* CuInS2 (R3m): r²SCAN (remark: without LO-TO splitting) highest zone-center phonon frequency 343 cm-1; vs experiment: CuInS2 (I-42d): highest zone-centre phonon 328 cm⁻¹ (infrared spectroscopy)
* cubic MnZrF6 (Fm-3m), +0.5% biaxial strain in the (001) plane: GGA-PBEsol (remark: without LO-TO splitting) highest zone-center phonon frequency 622 cm-1
* Ag2CaO4 (I4_1/a): r²SCAN (remark: without LO-TO splitting) highest zone-center phonon frequency 610 cm-1
* Cd4MnSe2Te3 (Imm2): GGA-PBEsol (remark: not the ground state; without LO-TO splitting) highest zone-center phonon frequency 196 cm-1
* YScNi2Al4 (Amm2): MACE-MPA-0 (machine-learned potential) (remark: without LO-TO splitting) highest zone-center phonon frequency 359 cm-1
* MoO3-II (P21/m), +0.75% uniaxial strain along [001]: rVV10 (remark: without LO-TO splitting) highest zone-center phonon frequency 995 cm-1; vs experiment: unstrained MoO3 (Pnma): highest zone-centre phonon 996 cm⁻¹ (298 K, b_u Mo-O1 stretch, infrared spectroscopy)
* HfPt2Se5Te (P3m1), -2.4% biaxial strain in the (0001) plane, other dimensions held: rVV10 (remark: without LO-TO splitting) highest zone-center phonon frequency 218 cm-1
* Cr2AlB (P63/mmc), +0.8% uniaxial strain along [11-20]: r²SCAN (remark: without LO-TO splitting) highest zone-center phonon frequency 719 cm-1